Computed values

Task: estimate the PBE+U result for Gd3Co3Ga [Cmcm].
Answer: net magnetic moment 2.92 μB/atom

Q: What does DFT (PBE) give for MnFe5Co [Cm] (biaxially strained by +1% in the (100) plane)?
A: The net magnetic moment is 2.16 μB/atom.

Task: estimate the DFT (PBE) result for Fe7Pt [Im-3m] (on the lattice of Fe7Co).
Answer: net magnetic moment 1.99 μB/atom

Task: estimate the DFT (PBE) result for Sr2FeVO6 [P4/mmm].
Answer: net magnetic moment 0.33 μB/atom

Q: What does DFT (LDA) give for TiRuCoNi [F-43m]?
A: The net magnetic moment is 0.63 μB/atom.

Q: What does DFT (LDA) give for VSSe [P63mc] (on the lattice of SnSSe)?
A: The net magnetic moment is 0.35 μB/atom.

Q: What does PBE+U give for CsTl2FeF5 [P4/mbm]?
A: The net magnetic moment is 0.44 μB/atom.

Q: What does DFT (PBEsol) give for NiPt [R-3m]?
A: The net magnetic moment is 0.51 μB/atom.
Experimentally, Ni0.5Pt0.5 (alloy, Fm-3m) has a saturation moment per atom of 0.22 μB (average moment per atom).